DFT results

Ru6Al5Si in Cmmm; DFT (r2SCAN); volume: 13.1 Å³/atom
YbFe5P3 in Pnma, orthorhombic; DFT (r2SCAN); volume: 13.2 Å³/atom
Pd2AuAl in P4/mmm, tetragonal; DFT (r2SCAN); volume: 15.1 Å³/atom
CsAg3F6 in P1, triclinic; DFT (r2SCAN); volume: 17.0 Å³/atom
BaF2 in P-62m; DFT (r2SCAN); volume: 17.8 Å³/atom; vs observed: BaF2 (Fm-3m): volume = 19.86 Å³/atom (diffraction)
TiCoZn2 in Pmmn, orthorhombic; DFT (r2SCAN); volume: 13.3 Å³/atom
BaIn2Se4 in Cccm; r2SCAN+rVV10; volume: 31.2 Å³/atom
C6H7ClN2O3 in P21/c; r2SCAN+rVV10; volume: 9.9 Å³/atom; vs observed: volume = 10.57 Å³/atom (150 K, diffraction)
Hf3Rh4Al in P4/mmm; DFT (r2SCAN); volume: 16.4 Å³/atom
VNiIr6 in Fmmm, orthorhombic; DFT (r2SCAN); volume: 13.6 Å³/atom
Rb5Pb3Br12 in P-62m; r2SCAN+rVV10; volume: 36.9 Å³/atom
Rh4Sn3As in Pm; DFT (r2SCAN); volume: 17.8 Å³/atom